According to DFT-LDA, monoclinic CdMg2Se3 (space group C2/m) (remark: doubtful: it includes the strain energy of another functional's geometry) has an enthalpy of formation of -1.0 eV/atom.
According to HSE, PdIn5 (space group P4/mmm) (+1.5% uniaxial strain along [110], other dimensions held) has an electronic density of states near the Fermi level (within about 0.2 eV) of 0.367 states/eV per atom.
At the HSE06+D3(BJ) level, rhombohedral Hf2S6Ti (space group R-3) (2 GPa) shows a theoretical lowest direct bandgap of 1.808 eV and a median optical excitation energy of 4.555 eV.
According to HSE06+BSE, cubic C2N4Si (space group Pn-3m) (under biaxial strain of +2% in the (001) plane) has an exciton binding energy (lowest direct state) of 2.028 eV, an energy of the lowest optically active exciton of 4.259 eV and a n_BSE(589 nm) of 1.734.
At the DFT-LDA level, rhombohedral C3H12AlN (space group R3m) (remark: doubtful) shows a hole effective mass (harmonic mean over directions) of 3.131 m0.
According to PBEsol+DMFT, tetragonal BaNiO5PdY (space group P4mm) (2.5 GPa) has a theoretical bandgap of 0.0 eV.
According to r²SCAN, rhombohedral Cr3FeV2 (space group R-3m) has an enthalpy of formation of 0.3 eV/atom.
At the DFT-LDA level, tetragonal ordered MgSe0.5S0.5 (space group P-4m2) (-3% [100] uniaxial strain) shows an elastic strain energy of 3.628 meV/atom and a uniaxial stress (+ tensile, − compressive) of -1.627 GPa.
According to GGA-PBEsol, Co2Au2CuSb (space group P-6m2) has a volume per atom of 15 A^3/atom.
According to r²SCAN+SOC, orthorhombic PdTa6V2 (space group Immm) (+1% [010] uniaxial strain) has an electronic density of states near the Fermi level (within about 0.2 eV) of 0.872 states/eV per atom.
According to r²SCAN+D3(BJ)-ATM, tetragonal RuScZn5 (space group P4/mmm) (under biaxial strain of +1.2% in the (001) plane) has an electronic density of states near the Fermi level (within about 0.2 eV) of 0.570 states/eV per atom, an elastic strain energy of 0.966 meV/atom and a mean in-plane stress σ∥ (positive = tensile) of 0.840 GPa.
At the r²SCAN level, monoclinic As4Ca (space group P21/c) shows a hole effective mass (harmonic mean over directions) of 0.666 m0, a GH of 18.60 GPa, a Hill-averaged Young's modulus of 48.63 GPa, a Voigt-Reuss-Hill Poisson ratio ν_VRH of 0.307 and a polycrystalline longitudinal sound velocity of 4.021 km s⁻¹.
According to GGA-PBEsol, orthorhombic CuLuO3 (space group Pbcm) has a photon energy at which the absorption coefficient reaches 10 μm⁻¹ of 1.277 eV, a R(589 nm) of 33.19 %, a refractive index at 589 nm of 2.286, an extinction coefficient κ (λ = 589 nm) of 1.700, a refractive index at 193 nm of 2.148 and an extinction coefficient κ (λ = 193 nm) of 0.680.
At the PBEsol+D3 level, delafossite CuGaO2 (space group R-3m) (+1.12% shear strain between [1-100] and [0001]) shows a theoretical lowest direct bandgap of 1.645 eV. In experiments on unstrained CuGaO2 (Pna21), the band gap is 1.47 eV (powder, diffuse reflectance absorption edge).
At the DD-PBE0+SOC level, C2H6IAs (space group Pbca) (on the lattice of C2H6ISb) shows a theoretical lowest direct bandgap of 5.175 eV.
According to GGA-PBEsol, tetragonal Te4V5 (space group I4/m) (1.5 GPa) has a magnetization M of 0.0 μB per atom.